First-principles data

r²SCAN run on Ta3Mn8Zn (P3m1) finished: net magnetic moment = 0.58 μB/atom
r²SCAN run on orthorhombic Mo5W3 (Imm2, no. 44), in the Nb3Mo5 lattice finished: calculated band gap = 0.00 eV
rVV10 run on triclinic C16H16N2S4 (P-1, no. 2) (remark: doubtful) finished: mean electron effective mass = 4.74 m_e
rVV10 run on hexagonal Co4FeNi (P6/mmm, no. 191) (remark: without LO-TO splitting) finished: highest zone-center phonon frequency = 297 cm-1
HSE12s run on ZnCoS2 (P-4m2), on the lattice of ZnCoSe2 finished: largest spin moment on one atom = 2.659 μB
r²SCAN run on monoclinic BiInPd4Sb2 (Cc, no. 9) finished: volume = 20.9 Å³/atom
MACE-MPA-0 (machine-learned potential) run on hexagonal GaGe2Rh3 (P6/mmm, no. 191) finished: bulk modulus = 153 GPa
HSE12s run on Mo2CrTaN4 (P-3m1) finished: elastic constant C33 = 820.0 GPa, elastic constant C44 = 231.6 GPa, Poisson's ratio (Hill average) = 0.220, longitudinal speed of sound in a polycrystal = 8.121 km/s, transverse speed of sound in a polycrystal = 4.868 km/s, elastic Debye temperature = 753.3 K
TM run on LaAu2Li2 (I4/mmm), +1.6% biaxial strain in the (001) plane, other dimensions held finished: density of states within about 0.2 eV of the Fermi level = 0.481 states/eV per atom, energy relative to the unstrained cell = 3.612 meV/atom, mean in-plane stress, positive in tension = 1.957 GPa
GGA-PBEsol run on vacancy-ordered double perovskite Cl6Cs2Pt, -0.8% [110] uniaxial strain finished: energy relative to the unstrained cell = 0.155 meV/atom, uniaxial stress, positive in tension = -0.148 GPa
MS2 run on NbS2, sheet, +2% uniaxial strain in its plane, at right angles to a shortest lattice vector finished: density of states within about 0.2 eV of the Fermi level = 0.639 states/eV per atom
HSE run on monoclinic MgPbSnTe3 (C2/c, no. 15), C2 ordering, 71% unlike pairs finished: volume = 31.0 Å³/atom
r²SCAN run on monoclinic AsO4Sc (P21/c, no. 14) finished: transverse speed of sound in a polycrystal = 4.974 km/s, elastic Debye temperature = 753.2 K
HSE run on UBC (Cmcm), +1.6% biaxial strain in the (001) plane finished: volume = 11.7 Å³/atom
r²SCAN run on tetragonal BeCd4S5 (I-4, no. 82), (001) in-plane biaxial strain of +0.75% finished: mean electron effective mass = 0.19 m_e
LDA run on orthorhombic Ga2O4Zn (Cmcm, no. 63) finished: volume = 9.4 Å³/atom
OFR2 run on L12 PdCu3 (Pm-3m), +1.5% uniaxial strain along [110], other dimensions held (remark: doubtful: the k-mesh, or the interpolation on it, may be too coarse) finished: density of states within about 0.2 eV of the Fermi level = 0.382 states/eV per atom, mean Fermi velocity = 6.887 10⁵ m/s
rVV10 run on orthorhombic BrI2Ti (Ama2, no. 40), +3% [010] uniaxial strain finished: calculated band gap = 0.00 eV
r²SCAN run on orthorhombic CsScTe2 (Ama2, no. 40) (remark: doubtful) finished: mean electron effective mass = 2.08 m_e
r²SCAN run on triclinic AlGaP2Se4Te4 (P1, no. 1), +1% [100] uniaxial strain finished: volume = 30.7 Å³/atom
SCAN run on K2NiF4-type Ba2O4Sn, +2% [110] uniaxial strain (remark: doubtful) finished: hole mass (harmonic mean over directions) = 1.924 m_e
LDA run on VCoGe (P-43m) finished: density of states within about 0.4 eV of the Fermi level = 0.562 states/eV per atom
vdW-DF-cx run on WMoS4 (Cm) finished: calculated smallest direct gap = 1.580 eV; vs measured: Mo0.5W0.5S2 (alloy, 2H, P63/mmc): smallest direct gap = 1.94 eV (80 K, reflectance spectroscopy)
GGA-PBEsol run on orthorhombic Fe5In2Si (Fmmm, no. 69) (remark: not the ground state) finished: density = 8.936 g/cm³, mean distance to the nearest neighbour = 2.457 Å, lattice constant a = 5.661 Å, lattice constant b = 5.665 Å, lattice constant c = 12.44 Å, mean distance from the In site to its 14 nearest neighbours = 2.803 Å
GGA-PBEsol run on cubic IrMn3 (Pm-3m, no. 221) finished: volume = 11.4 Å³/atom
r²SCAN run on orthorhombic Au2K2SnTe4 (C222, no. 21) finished: calculated band gap = 0.25 eV
PET-MAD-S 1.6 (machine-learned potential) run on Li2Sn2Se3 (C2/m) finished: volume = 24.8 Å³/atom
GGA-PBEsol run on monoclinic N2Ra (C2/c, no. 15) finished: calculated band gap = 0.00 eV
GGA-PBEsol run on trigonal In2NTi6 (P-3m1, no. 164) finished: volume = 15.8 Å³/atom
r²SCAN run on MnP-type GePd, (001) in-plane biaxial strain of -2.4% finished: volume = 15.8 Å³/atom; vs measured: unstrained GePd (Pnma): volume = 15.75 Å³/atom (diffraction)
vdW-DF-cx run on monoclinic CdSSeSn (Pm, no. 6) finished: density of states within about 0.2 eV of the Fermi level = 0.080 states/eV per atom
MS-B86bl run on rhombohedral Te3Ti2 (R-3, no. 148) (remark: doubtful: it includes the strain energy of another functional's geometry) finished: formation energy = -0.74 eV/atom